In experiments on undoped YNbO4 (monoclinic fergusonite, C2/c), the band gap is 4.55 eV (powder, UV-vis diffuse reflectance). PBEsol gives Au_Nb in fergusonite yttrium niobate [C2/c, no. 15] (1/8 substitution) a computed widest gap near the Fermi level of 1.604 eV and a computed gap between filled and empty levels of 1.604 eV.

BLYP predicts that Si₃Ge₂Sn [Cm, no. 8] has a mean electron effective mass of 0.19 electron masses.

HSE06 gives the (010) surface of BaPd2Al5 [Immm] (11.0 Å film) (remark: doubtful: it includes the strain energy of another functional's geometry) a surface energy of 1.17 J/m².

PBEsol predicts that Lu₂O₂Se (lutetium oxyselenide) [P6₃/mmc, no. 194] (remark: without LO-TO splitting) has a highest zone-center phonon frequency of 540 cm⁻¹.

PET-OMat-S (machine-learned potential) gives BaAuGa2 [R-3m] a volume of 26.1 Å³ per atom.

PBEsol predicts that v_Cl⁰ (4-fold site) in α-Gd₂NCl₃ (24-atom supercell) has a mean outward shift of the defect site's first shell of neighbours of 0.037 Å and a largest shift of a host atom of 0.450 Å.

PBEsol gives Cs2MgCdAs2 [P-4m2] a volume of 30.3 Å³ per atom.

r2SCAN+SOC gives ordered TiPtCuIn₀.₅Al₀.₅ [P4̄m2, no. 115] a density of states within about 0.4 eV of the Fermi level of 0.410 states/eV per atom.